Calculated properties

Calculations on Hf2SiGe in Pmmm with DFT-PBE yield a bulk modulus of 117 GPa.
Calculations on β-GaTe with DFT (LDA) yield a volume of 29.3 Å³ per atom. When GaTe (C2/m) is measured, the volume is 29.94 Å³/atom (diffraction).
Calculations on Al3P2As in Imm2 (-1% axial strain in the [001] direction) with DFT-PBEsol yield a volume of 21.2 Å³ per atom.
With PET-MAD-S 1.6 (machine-learned potential), we obtain for TiSi in F-43m an energy relative to the Cmmm structure of 1223 meV/atom.
With DFT-PBE, we obtain for HfCuN2 in P3m1 (-4.5% axial strain in the [0001] direction) a mean transverse strain of 1.149 %.
With PET-OMAD-S (machine-learned potential), we obtain for Bi2O2Se in I4/mmm (strained +3% in shear between [100] and [001]) an energy relative to the unstrained cell of 0.682 meV/atom and a shear stress of 0.462 GPa.
With DFT-PBEsol, we obtain for AlTi3C2 in P6_3/mmc a volume of 12.4 Å³ per atom.
Calculations on NbTaHf2C4 in P4/mmm with DFT-PBEsol yield a density of states within about 0.4 eV of the Fermi level of 0.268 states/eV per atom.
Calculations on Fe4Ru4La3B6 in Fmm2 (strained +1.5% in shear between [010] and [100]) with DFT-PBEsol yield a density of states within about 0.4 eV of the Fermi level of 0.753 states/eV per atom, a spin polarisation near the Fermi level of -25.84 %, a largest spin moment on one atom of 1.354 μB, an energy relative to the unstrained cell of 0.647 meV/atom and a shear stress of 1.073 GPa.
Calculations on Tc2Sr3O8 in R-3m with LAK yield a density of states within about 0.4 eV of the Fermi level of 0.761 states/eV per atom.
Calculations on rock-salt SrS in Fm-3m (biaxially strained by +2.4% in the (110) plane) with PET-MAD-S 1.6 (machine-learned potential) yield a volume of 28.6 Å³ per atom. As measured, unstrained SrS (Fm-3m) has a volume of 27.27 Å³/atom (diffraction).
With DFT-PBE, we obtain for C15 Co2Sc a volume of 13.6 Å³ per atom. In experiments on it, the volume is 13.63 Å³/atom (diffraction).
Calculations on ordered CdSe0.375Te0.625 in Pm (-2.4% axial strain in the [010] direction) with bond-order (force field) yield an energy relative to the unstrained cell of 2.516 meV/atom and a uniaxial stress, positive in tension of -1.023 GPa.
Calculations on ordered Cd0.5Hg0.5Te in P3m1 with Stillinger-Weber (force field) (remark: without LO-TO splitting) yield a highest zone-center phonon frequency of 198 cm⁻¹.
Calculations on ordered Zr0.5Ti0.5O2 in Pmn2_1 (biaxially strained by -2% in the (001) plane) with DFT-PBEsol yield a mean electron effective mass of 3.11 electron masses.
Calculations on HfTaC2 in R-3m with PET-OMAD-S (machine-learned potential) yield a volume of 11.5 Å³ per atom.
With r2SCAN+rVV10, we obtain for Al3PAs2 in P3m1 an elastic constant C13 of 41.38 GPa, an elastic constant C33 of 163.4 GPa, an elastic constant C44 of 41.10 GPa, a Poisson's ratio (Hill average) of 0.261, a Vickers hardness (empirical estimate) of 7.052 GPa and a longitudinal speed of sound in a polycrystal of 6.610 km/s.
With DFT-PBEsol, we obtain for NbTiZr2C2Si2 in Pmm2 (+1.6% equibiaxial strain in (010), other strain components zero) a density of states within about 0.2 eV of the Fermi level of 0.555 states/eV per atom, an energy relative to the unstrained cell of 7.905 meV/atom and a mean in-plane stress, positive in tension of 5.146 GPa.
Calculations on W2GeSiO8 in Pmmm with DFT (LDA) (remark: doubtful) yield a density of states within about 0.4 eV of the Fermi level of 0.333 states/eV per atom.
Calculations on PdFeSi4 in R-3m (biaxially strained by -2.25% in the (0001) plane) with r2SCAN+rVV10 yield a density of states within about 0.2 eV of the Fermi level of 0.274 states/eV per atom.
Calculations on Li3CuB4C4 in P2/m (+3% uniaxial strain along [001]) with DFT-PBEsol yield an energy relative to the unstrained cell of 0.430 meV/atom and a uniaxial stress, positive in tension of 1.330 GPa.
With GW (G0W0 from PBE), we obtain for Te-I (biaxially strained by +1.5% in the (10-10) plane) a calculated band gap of 0.38 eV. In experiments on unstrained Te (P3121), the band gap is 0.33 eV.
With SevenNet-0 (machine-learned potential), we obtain for Zr7P4O8 in P-1 a volume of 16.5 Å³ per atom.
Calculations on InGaPAs in P3m1 with PET-OMat-S+D3(BJ) (machine-learned potential) (remark: without LO-TO splitting) yield a highest zone-center phonon frequency of 339 cm⁻¹.
With DFT-PBE, we obtain for Ru9Nb2Ta in P4/mmm (-0.8% axial strain in the [110] direction) a volume of 14.7 Å³ per atom.
With GFN1-xTB (tight binding), we obtain for Ga2Al2As3Bi in Pm (-1% axial strain in the [100] direction) a volume of 26.3 Å³ per atom.
With PET-MAD-S 1.6 (machine-learned potential), we obtain for PbSi3CGe3 in Cm a formation energy of 0.26 eV per atom.
Calculations on fcc Mo with DFT-PBE yield a density of states within about 0.2 eV of the Fermi level of 1.314 states/eV per atom and a mean Fermi velocity of 5.263 10⁵ m/s.
With DFT-PBE, we obtain for GaN in P-6m2 a density of 6.711 g/cm³, a mean distance to the nearest neighbour of 2.185 Å, a lattice constant a of 2.984 Å, a lattice constant c of 2.686 Å and a shortest distance from Ga to another atom of 2.185 Å. When GaN (P63mc) is measured, the density is 6.15 g/cm³ (298 K).
Calculations on rhombohedral Bi with DFT-r2SCAN yield a lattice constant a of 4.535 Å, a lattice constant c of 12.36 Å, a density of 9.457 g/cm³ and a mean distance to the nearest neighbour of 3.073 Å. In experiments on it, a = 4.533, c = 11.796 Å (4.2 K, X-ray diffraction) and the density is 9.75 g/cm³ (arsenic structure).
With rev-vdW-DF2, we obtain for PbSnSTe in R3m (under 3 GPa pressure) a volume of 27.5 Å³ per atom.
Calculations on MnRuPt3Ni3 in P4mm (+1% biaxial strain in the (001) plane) with DFT-PBE yield a lattice constant a of 3.874 Å, a lattice constant c of 7.257 Å, a density of 13.98 g/cm³, a mean distance to the nearest neighbour of 2.589 Å, a shortest distance from Ru to its first shell of neighbours of 2.592 Å and a longest distance from Ru to its first shell of neighbours of 2.806 Å.